Calculated properties

crystal; symmetry; system; lab value; functional; remark; result
silver antimony sulfide; Pnma; under biaxial strain of +1% in the (010) plane; unstrained AgSbS2 (miargyrite, monoclinic, Cc): band gap 1.72 eV (powder, diffuse reflectance spectroscopy); DFT-HSE06; -; computed energy gap 1.95 eV
RbTlCu4Cl4I2; Pm; -; -; DFT (LDA); doubtful: it includes the strain energy of another functional's geometry; formation enthalpy -0.81 eV per atom
Ba6MgLi; I4/mmm; -; -; DFT-HSE06; -; bulk elastic modulus 10 GPa
W7Ni; Im-3m; -; -; DFT-PBEsol; without LO-TO splitting; highest optical phonon frequency at Γ 226 cm-1
GeSi4C4Sn; I-4; -; -; PET-OMat-S (machine-learned potential); without LO-TO splitting; highest optical phonon frequency at Γ 735 cm-1
PbMg2Se2Te; P3m1; -; -; DFT (LDA); -; formation enthalpy -0.88 eV per atom
ordered GaP0.6As0.4; C2; -; -; DFT-r2SCAN; -; mean atomic volume 21.2 A^3/atom
HfTiVTe6; P3m1; -1.6% biaxial strain in the (0001) plane; -; r2SCAN+D3(BJ); -; "density of states within about 0.2 eV of the Fermi energy 0.501 states/eV per atom; spin polarisation of the electronic states near the Fermi level 43.43 %; largest atomic spin magnetic moment 1.667 Bohr magnetons; energy difference ΔE with respect to the unstrained lattice 3.776 meV per atom; half-trace of the in-plane stress tensor (compression negative) -1.404 GPa"